The (1 0 0) facet of tetragonal Ga2InP3 (I-4m2) (3.9 Å thick) was studied in HSE06@PBE, where its theoretical band gap equals 2.35 eV.
In experiments on V4GaS8 (F-43m), the volume is 17.34 Å³/atom (diffraction). V4GaS8 (F-43m) was studied in DFT-PBEsol, where its volume equals 16.9 Å³/atom.
Within DFT-PBEsol, the (11-20) facet of trigonal Al2SrSi2 (P-3m1) (4.2 Å thick) is found to have an ionization energy of 4.09 eV.
Within optB88-vdW, the (11-20) facet of rhombohedral ordered Ga0.8Al0.2P0.4As0.6 (R3m) (5.9 Å thick) (remark: doubtful: it includes the strain energy of another functional's geometry) is found to have a surface energy of 0.84 J/m2.